DFT results

formula & space group & system & functional & remark & result & experiment \\
\hline
trigonal SnSi$_5$ & No. 156 & - & GW (G0W0@PBE) & - & theoretical minimum direct band gap 0.904 eV & - \\
trigonal Hg$_3$Mg$_3$SeTe$_5$ & No. 156 & - & r²SCAN & - & V/N 33.4 Å³/atom & - \\
PtCuAl & F-43m & - & LDA & - & lowest zone-center optical phonon frequency (negative if imaginary) 193.0 1/cm & - \\
orthorhombic ordered Zr$_{0.5}$Hf$_{0.5}$O$_2$ & No. 30 & - & GGA-PBE & - & E$_{form}$ -3.50 eV per atom & - \\
trigonal NaCoVF$_6$ & No. 150 & - & PBE+U & - & total magnetic moment per atom 0.11 μB/atom & - \\
orthorhombic PdAuSn$_8$ & No. 21 & -1% biaxial strain in the (001) plane & GGA-PBE & - & longest Sn bond length in the first coordination shell 3.084 Å; strain perpendicular to the (001) plane 0.807 % & - \\
monoclinic YSc$_4$N$_5$ & No. 12 & +2% biaxial strain in the (001) plane & r²SCAN & - & V/N 12.5 Å³/atom & - \\
cubic AuBiIn & No. 216 & - & GGA-PBEsol & - & V/N 26.0 Å³/atom & - \\
triclinic CuWSe$_4$ & No. 2 & - & r²SCAN & - & ρ 7.187 g/cc; mean nearest-neighbour distance 2.404 Å; unit-cell edge length a 5.525 Å; unit cell dimension b 6.192 Å; c-axis lattice parameter 7.652 Å; mean radius of the first coordination shell around the selenium site 2.477 Å & - \\
In3GaN4 & P3m1 & +1.5% biaxial strain in the (0001) plane & GFN1-xTB (tight binding) & - & energy difference ΔE with respect to the unstrained lattice 3.134 meV/atom; average of the two in-plane principal stresses (tension taken as positive) 2.032 GPa & - \\
NbMoSe4 & P-6m2 & -0.75% biaxial strain in the (0001) plane & rev-vdW-DF2 & - & strain perpendicular to the (0001) plane 0.327 % & - \\
rhombohedral Ta$_2$Mo$_2$O$_{11}$ & No. 166 & +0.75% uniaxial strain along [11-20] & PBE+D3(BJ) & - & V/N 15.7 Å³/atom & - \\
ZnCdO2 & P4/mmm & +1.2% biaxial strain in the (100) plane & LDA & without LO-TO splitting & highest phonon wavenumber at q = 0 (without LO–TO splitting) 479 1/cm & - \\
rhombohedral LiNbBr$_6$ & No. 148 & - & PW91 & - & E$_{form}$ -1.14 eV per atom & - \\
monoclinic CoPd$_3$Si$_4$ & No. 6 & +1.2% biaxial strain in the (001) plane & GGA-PBEsol & - & electronic density of states at the Fermi level N(E$_F$) 0.268 states/eV per atom; energy difference ΔE with respect to the unstrained lattice 3.089 meV/atom; average of the two in-plane principal stresses (tension taken as positive) 3.041 GPa & - \\
cubic CoCu$_2$ & No. 225 & - & GGA-PBE & - & total magnetic moment per atom 0.57 μB/atom & - \\
InAs & - & - & GGA-PBEsol & - & V/N 28.2 Å³/atom & volume = 27.79 Å³/atom (diffraction) \\
trigonal Cr$_2$MnSb$_3$ & No. 164 & - & SevenNet-0 (machine-learned potential) & - & V/N 20.4 Å³/atom & - \\
BiSb & P21/m & -1% uniaxial strain along [001] & PBE+D3 & - & axial stress under uniaxial loading (tensile positive) -0.800 GPa & - \\
rhombohedral In$_2$PI & No. 166 & at 4.5 GPa & GGA-PBE & - & average DOS within approximately ±0.2 eV of the Fermi level 0.442 states/eV per atom; Fermi-surface average of v$_F$ 7.073 10⁵ m/s & - \\
trigonal InMgBiH$_6$ & No. 156 & - & GGA-PBEsol & - & E$_{form}$ 0.28 eV per atom & - \\
2H-Ag & - & - & SCC-DFTB (tight binding) & - & V/N 19.3 Å³/atom & volume = 17.81 Å³/atom (diffraction) \\
orthorhombic MnSiN$_2$ & No. 33 & +0.5% biaxial strain in the (010) plane & PET-OMat-S (machine-learned potential) & - & V/N 11.2 Å³/atom & unstrained MnSiN2 (Pna21): volume = 10.89 Å³/atom (diffraction) \\
ilmenite NaSbO$_3$ & - & -0.5% biaxial strain in the (0001) plane & GGA-PBEsol & - & static ε$_r$ 7.7 & - \\
cubic Fe$_3$ZnC & No. 221 & - & GGA-PBEsol & - & ρ 7.859 g/cc; mean nearest-neighbour distance 2.018 Å; unit-cell edge length a 3.727 Å; mean distance between the iron site and the 2 closest atoms 1.863 Å & - \\
pyrite-type RuO$_2$ & - & - & r²SCAN & doubtful: it includes the strain energy of another functional's geometry & energy difference ΔE vs. the rutile-type polymorph 62.74 meV/atom & - \\
hexagonal ordered Hg$_{0.5}$Zn$_{0.5}$S & No. 186 & +1.6% uniaxial strain along [11-20] & Stillinger-Weber (force field) & - & lowest zone-center optical phonon frequency (negative if imaginary) 39.14 1/cm & - \\
rhombohedral SrGeO$_3$ & No. 155 & - & MACE-MPA-0 (machine-learned potential) & - & lowest zone-center optical phonon frequency (negative if imaginary) -58.96 1/cm & - \\
BaPbSn2O6 & P4/mmm & - & r²SCAN & - & E$_{form}$ -2.04 eV per atom & - \\
trigonal SrAl$_2$Si$_2$ & No. 164 & at 2 GPa & r²SCAN & - & average DOS within approximately ±0.2 eV of the Fermi level 0.093 states/eV per atom; melting point 1315 K & SrAl2Si2 (P-3m1) at ambient pressure: melting point = 1293 K (thermal analysis) \\
monoclinic ordered Ir$_2$In$_{0.5}$Al$_{0.5}$B$_2$ & No. 12 & - & GGA-PBE & doubtful: it includes the strain energy of another functional's geometry & E$_{form}$ -0.27 eV per atom & - \\
monoclinic CsBa & No. 12 & +0.5% uniaxial strain along [010] & GGA-PBEsol & - & V/N 76.8 Å³/atom & - \\